First-principles data

| Formula | Symmetry | Case | Theory | Remark | Highest optical phonon frequency at Γ [1/cm] | experiment |
|---|---|---|---|---|---|---|
| Hg5Se4Te | I-4m2 | - | Stillinger-Weber (force field) | without LO-TO splitting | 213 | - |
| LuGaO3 | P3m1 | - | PBEsol | without LO-TO splitting | 683 | - |
| nantokite (CuCl) | - | - | GFN1-xTB (tight binding) | without LO-TO splitting | 218 | highest zone-centre phonon 173 cm⁻¹ (single crystal, 80 K, Raman) |
| CoPt3Si4 | Pm | - | PET-OMat-S (machine-learned potential) | without LO-TO splitting | 441 | - |
| 4H-Ge | P63/mmc | -4.5% biaxial strain in the (0001) plane, other dimensions held | PBE | without LO-TO splitting | 313 | unstrained Ge (diamond, Fd-3m): highest zone-centre phonon 300.7 cm⁻¹ (single crystal, 298 K, Raman scattering) |
| IrCoAgAl | F-43m | - | PBE | without LO-TO splitting | 259 | - |
| B2 PdAl | - | P = 20 GPa | MEAM (force field) | without LO-TO splitting | 309 | - |
| Ga4PAs3 | P-43m | in the In4PAs3 lattice | PBEsol | without LO-TO splitting | 241 | - |
| RuCo | Pm-3m | - | PBEsol | without LO-TO splitting | 216 | - |
| hcp Re | P63/mmc | +1.5% biaxial strain in the (0001) plane | PET-OMAD-S (machine-learned potential) | without LO-TO splitting | 152 | - |
| zinc-blende GaAs | - | - | PBE+D3 | without LO-TO splitting | 263 | highest zone-centre phonon 268.2 cm⁻¹ (far-infrared ellipsometry) |
| Rb2CaH2Cl2 | P4/mmm | - | SevenNet-l3i5+D3(BJ) (machine-learned potential) | without LO-TO splitting | 979 | - |